First-principles data

## vanadium niobium carbide (VNbC₂) (#166)
PBEsol results
DOS near EF (about ±0.2 eV): 0.505 states/eV per atom

## barium silver arsenide (BaAgAs) (#194), biaxially strained by +3% in the (10-10) plane
r2SCAN results
strain-induced change in total energy: 14.18 meV atom⁻¹
mean in-plane stress (negative in compression): 2.666 GPa

## ordered Ge₀.₅Si₂.₅N₄ (#82), biaxially strained by -0.8% in the (001) plane
PBE+D3 results
calculated smallest valence-to-conduction band gap at the same k-point: 3.778 eV

## ordered PtNiGa₁.₅Al₁.₅ (#6)
RPBE results
volume per atom: 16 Å3/atom

## hafnium niobium nitride (HfNb₃N₄) (#15)
PET-OMat-S (machine-learned potential) results
volume per atom: 11 Å3/atom

## BCT-zinc oxide
PBE+D4 results
volume per atom: 13 Å3/atom
measured: ZnO (P63mc): volume = 11.90 Å³/atom (293 K, diffraction)

## intermetallic PdAu (#166), biaxially strained by +1.6% in the (0001) plane
r2SCAN results
DOS near EF (about ±0.2 eV): 0.582 states/eV per atom
mean Fermi velocity ⟨vF⟩: 5.294 10⁵ m/s
strain-induced change in total energy: 5.720 meV atom⁻¹
mean in-plane stress (negative in compression): 3.360 GPa

## titanium nickel phosphide (Ti₄NiP) (#124), biaxially strained by +1.5% in the (100) plane
PET-OMat-S (machine-learned potential) results
strain-induced change in total energy: 3.836 meV atom⁻¹
mean in-plane stress (negative in compression): 2.764 GPa

## NaBaZrBiO₆ (#216), biaxially strained by +0.5% in the (001) plane
HSE06@PBE results
calculated electronic band gap: 3.1 eV

## diamond-cubic Ge (Fd-3m)
PBEsol results
Hill-averaged Poisson ratio: 0.212
empirical-model Hv: 7.258 GPa
vL (polycrystal): 4.991 km s⁻¹
transverse sound velocity vt of the polycrystalline aggregate: 3.016 km s⁻¹
θD from elastic constants: 349.9 K
measured: Poisson's ratio = 0.279, microindentation hardness = 800 kgf/mm² (single crystal), longitudinal speed of sound = 5400 m/s, transverse speed of sound = 3.1 km/s (293 K), Debye temperature = 374 K (diamond, 300 K)

## BaLaTi2O6 (Fm-3m)
r2SCAN results
calculated electronic band gap: 0.0 eV

## InGa2N3 (Cm), +2% biaxial strain in the (100) plane, other dimensions held
PBE0@PBE results
calculated smallest valence-to-conduction band gap at the same k-point: 1.904 eV